Calculations on ordered In0.75Ga0.25Se (space group Cmcm) with SevenNet-0 (machine-learned potential) (remark: without LO-TO splitting) yield a highest-frequency Γ mode without LO–TO splitting of 234 cm⁻¹.
Calculations on Sr2TaNO3 (space group Cmcm) with r2SCAN (remark: without LO-TO splitting) yield a highest-frequency Γ mode without LO–TO splitting of 994 cm⁻¹.
With r2SCAN, we obtain for YHf2N3 (space group P-3m1) (-2% uniaxial strain along [0001]) (remark: without LO-TO splitting) a highest-frequency Γ mode without LO–TO splitting of 538 cm⁻¹.
Calculations on BaSrHf3Se8 (space group Cm) (on the lattice of BaSrHf3S8) with r2SCAN (remark: without LO-TO splitting) yield a highest-frequency Γ mode without LO–TO splitting of 245 cm⁻¹.
Calculations on KTlO2 (space group R-3m) with PBEsol+D4 (remark: without LO-TO splitting) yield a highest-frequency Γ mode without LO–TO splitting of 421 cm⁻¹.
Calculations on ZrScAg8 (space group P4/m) with PBEsol (remark: without LO-TO splitting) yield a highest-frequency Γ mode without LO–TO splitting of 220 cm⁻¹.
With LDA, we obtain for KVCl6 (space group R-3) (remark: without LO-TO splitting) a highest-frequency Γ mode without LO–TO splitting of 358 cm⁻¹.
With PBEsol, we obtain for Mg3SnTe4 (space group I-42m) (remark: without LO-TO splitting) a highest-frequency Γ mode without LO–TO splitting of 252 cm⁻¹.
Calculations on ordered Cd0.8Hg0.2S0.8Te0.2 (space group Imm2) (-2% biaxial strain in the (001) plane) with PET-OMat-S (machine-learned potential) (remark: without LO-TO splitting) yield a highest-frequency Γ mode without LO–TO splitting of 270 cm⁻¹.
Calculations on AlRu2B2 (space group P4/mbm) with HSE03 (remark: without LO-TO splitting) yield a highest-frequency Γ mode without LO–TO splitting of 630 cm⁻¹.
Calculations on sphalerite (zinc monosulfide) (+6.75% shear strain between [110] and [001]) with BLYP+D3(BJ) (remark: without LO-TO splitting) yield a highest-frequency Γ mode without LO–TO splitting of 282 cm⁻¹. Experimentally, unstrained ZnS (F-43m) has a highest zone-centre phonon of 277.5 cm⁻¹ (16 K, Raman scattering).
Calculations on Sr4Te3 (space group R-3m) (at 2 GPa) with PBEsol (remark: without LO-TO splitting) yield a highest-frequency Γ mode without LO–TO splitting of 160 cm⁻¹.
Calculations on SrAuAl3 (space group I4mm) with PET-OMAD-S (machine-learned potential) (remark: without LO-TO splitting) yield a highest-frequency Γ mode without LO–TO splitting of 317 cm⁻¹.
With HSE06, we obtain for Ba3Al2MoO9 (space group P-3m1) (remark: without LO-TO splitting) a highest-frequency Γ mode without LO–TO splitting of 766 cm⁻¹.
Calculations on lithium indate (space group R3m) with PET-OMAD-S+D3(BJ) (machine-learned potential) (remark: without LO-TO splitting) yield a highest-frequency Γ mode without LO–TO splitting of 506 cm⁻¹.
Calculations on NbZr5C6 (space group P-3m1) (on the lattice of NbTi5C6) with PET-OMAD-S (machine-learned potential) (remark: without LO-TO splitting) yield a highest-frequency Γ mode without LO–TO splitting of 846 cm⁻¹.